Calculated properties

A15 Cr | OFR2 | volume per atom 11.4 A^3/atom; vs experiment: Cr (Im-3m): volume 11.99 Å³/atom (diffraction)
CsAu2In5 [Immm] | r2SCAN meta-GGA | volume per atom 27.0 A^3/atom
Sm2RhGe3 [P6/mmm] | r2SCAN meta-GGA | volume per atom 21.1 A^3/atom
Ta6SnSb [Pm-3] | r2SCAN meta-GGA | volume per atom 18.4 A^3/atom
Mn5Co3 [Cmmm] | OFR2 | volume per atom 10.8 A^3/atom
Ca2HoTaO6 [P21/c] | HSE06 hybrid DFT | volume per atom 13.0 A^3/atom
Tl6PbI8 [Fm-3m] | r2SCANh | volume per atom 46.4 A^3/atom
Sc2Rh5Sb [Pbam] | r2SCAN meta-GGA | volume per atom 15.6 A^3/atom
cubic GeTe | r2SCAN meta-GGA | volume per atom 26.7 A^3/atom; vs experiment: volume 27.27 Å³/atom (diffraction)
Ag5Ga2 [C2/c] | r2SCAN+rVV10 | volume per atom 16.6 A^3/atom
CaRhBi [Pnma] | DFT (PBEsol) | volume per atom 22.5 A^3/atom
SrY2Se4 [Pnma] | r2SCAN+rVV10 | volume per atom 27.5 A^3/atom
L12 ScIr3 [Pm-3m] | r2SCAN meta-GGA | volume per atom 15.0 A^3/atom
Ag3V4O12 [P2/c] | r2SCAN+U | volume per atom 14.5 A^3/atom
MgSnAsP [I212121] | r2SCAN meta-GGA | volume per atom 26.3 A^3/atom
Sm2Mn12P7 [P-6] | r2SCAN meta-GGA | volume per atom 14.4 A^3/atom